Relaxed structures from a DFT study of Na on Li's site in LiNbO3 (R3c)

They can include metastable forms and reference structures, such as a clean host or a free molecule. Learned potentials proposed many of the starting structures, and made any amorphous part.

A periodic cell (Li15NaNb16O48, charge +2), relaxed in r2SCAN with forces of up to 0.40 eV/Å left:
80
Lattice="-5.1376 -8.8986 0 -10.2753 0 0 -5.1376 -2.9662 -9.2559" pbc="T T T"
Li -12.862 -7.424 -9.194
Li -7.699 -7.39 -9.19
Li -10.452 -3.016 -9.201
Nb -17.981 -10.353 -8.496
Nb -15.432 -5.961 -8.516
Nb -10.297 -5.907 -8.492
Nb -13.032 -10.371 -8.433
O -12.16 -8.86 -7.685
O -9.598 -4.329 -7.656
O -14.654 -10.502 -7.585
O -9.393 -10.54 -7.649
O -17.299 -8.816 -7.632
O -14.422 -7.319 -7.638
O -9.298 -7.274 -7.639
O -11.964 -6.1 -7.619
O -6.828 -6.12 -7.63
O -14.779 -4.412 -7.637
O -11.875 -2.834 -7.599
O -6.763 -2.772 -7.638
Li -12.916 -4.449 -6.988
Li -10.301 -8.881 -6.927
Li -7.691 -4.454 -6.922
Li -15.466 -8.821 -6.848
Nb -12.873 -7.448 -6.201
Nb -7.751 -7.417 -6.206
Nb -10.299 -3.001 -6.188
Nb -5.148 -2.95 -6.212
O -8.738 -8.783 -5.351
O -6.169 -4.315 -5.355
O -13.741 -3.176 -5.356
O -16.105 -10.355 -5.274
O -10.977 -10.327 -5.326
O -13.889 -8.788 -5.326
O -16.341 -7.607 -5.283
O -11.192 -7.608 -5.342
O -13.565 -5.916 -5.282
O -8.4 -5.867 -5.317
O -11.25 -4.408 -5.314
O -8.635 -3.129 -5.314
Li -15.471 -5.923 -4.881
Li -12.863 -10.359 -4.577
Li -10.236 -6.013 -4.573
Li -2.633 -1.488 -4.627
Nb -12.741 -4.478 -3.968
Nb -15.516 -8.971 -3.902
Nb -10.31 -8.909 -3.909
Nb -7.714 -4.44 -3.902
O -6.983 -9.22 -3.185
O -14.494 -7.305 -3.095
O -11.974 -9.099 -3.036
O -9.618 -7.353 -3.037
O -11.866 -5.818 -2.975
O -6.689 -5.8 -2.999
O -9.375 -4.637 -3.006
O -4.246 -4.459 -3.02
O -12.17 -2.958 -3.023
O -7.035 -2.904 -3.025
O -4.204 -1.356 -2.983
O -9.325 -1.333 -2.983
Li -7.748 -7.472 -2.458
Li -5.19 -2.811 -2.278
Li -12.702 -7.463 -2.188
Li -10.287 -2.998 -2.225
O -15.495 -7.731 -2.053
Nb -5.013 -5.626 -1.777
Nb -10.225 -5.945 -1.57
Nb -7.712 -1.505 -1.588
Nb -2.583 -1.524 -1.633
O -8.064 -8.717 -0.753
O -11.209 -1.829 -0.765
O -13.364 -8.82 -0.701
O -11.232 -7.282 -0.671
O -13.803 -6.094 -0.687
O -8.506 -6.148 -0.718
O -10.943 -4.45 -0.68
O -5.868 -4.429 -0.652
O -8.71 -2.842 -0.691
O -3.612 -2.82 -0.701
O -6.03 -1.704 -0.703
Na -5.201 -8.859 -0.083

A periodic cell (Li15NaNb16O48, charge +3, atomic moments summing to 0.9 μB), relaxed in r2SCAN with forces of up to 0.42 eV/Å left:
80
Lattice="-5.1376 -8.8986 0 -10.2753 0 0 -5.1376 -2.9662 -9.2559" pbc="T T T"
Li -12.896 -7.431 -9.184
Li -7.686 -7.382 -9.184
Nb -17.975 -10.375 -8.504
Nb -15.423 -5.96 -8.517
Nb -10.313 -5.926 -8.502
Nb -13.044 -10.359 -8.405
O -12.161 -8.851 -7.673
O -17.317 -8.821 -7.651
O -9.549 -4.336 -7.678
O -9.384 -10.549 -7.645
O -14.4 -7.313 -7.637
O -9.302 -7.258 -7.636
O -11.959 -6.084 -7.593
O -6.82 -6.139 -7.633
O -14.787 -4.42 -7.621
O -11.861 -2.867 -7.647
O -6.771 -2.767 -7.616
O -14.654 -10.487 -7.541
Li -15.482 -8.798 -6.99
Li -12.932 -4.432 -6.989
Li -10.292 -8.892 -6.929
Li -7.636 -4.474 -6.934
Nb -10.252 -3.116 -6.274
Nb -12.868 -7.422 -6.189
Nb -7.734 -7.419 -6.201
Nb -5.155 -2.945 -6.209
O -8.729 -8.781 -5.352
O -13.743 -3.193 -5.364
O -16.229 -10.449 -5.35
O -10.96 -10.318 -5.319
O -13.877 -8.794 -5.301
O -16.314 -7.644 -5.316
O -11.183 -7.595 -5.338
O -8.375 -5.87 -5.308
O -11.247 -4.431 -5.33
O -6.178 -4.31 -5.343
O -8.653 -3.125 -5.294
O -13.571 -5.929 -5.248
Li -15.484 -5.934 -4.912
Li -10.219 -6.003 -4.568
Li -7.67 -1.477 -4.578
Li -2.731 -1.524 -4.628
Nb -15.536 -9.204 -4.112
Nb -12.721 -4.447 -3.969
Nb -10.304 -8.875 -3.919
Nb -7.7 -4.446 -3.887
O -6.846 -9.08 -3.071
O -12.157 -2.904 -3.058
O -11.961 -9.099 -3.038
O -14.722 -7.42 -2.965
O -9.618 -7.329 -3.04
O -11.882 -5.795 -2.964
O -9.368 -4.639 -3.007
O -4.242 -4.431 -3.036
O -7.02 -2.905 -3.021
O -9.315 -1.375 -3.004
O -4.126 -1.308 -3.02
O -6.67 -5.802 -2.949
Li -7.762 -7.44 -2.428
Li -5.169 -2.734 -2.323
Li -12.684 -7.465 -2.188
Li -10.282 -3.006 -2.22
O -5.216 -7.655 -1.851
Nb -5.02 -5.53 -1.743
Nb -10.226 -5.939 -1.57
Nb -7.718 -1.501 -1.588
Nb -2.587 -1.505 -1.606
O -11.215 -1.836 -0.757
O -13.397 -8.801 -0.736
O -8.155 -8.747 -0.704
O -11.237 -7.277 -0.683
O -8.507 -6.162 -0.706
O -13.813 -6.077 -0.702
O -10.933 -4.443 -0.679
O -8.706 -2.837 -0.685
O -3.615 -2.831 -0.72
O -6.028 -1.685 -0.71
O -5.907 -4.366 -0.622
Na -5.211 -8.891 -0.03
Li -5.257 -0.035 -0.039
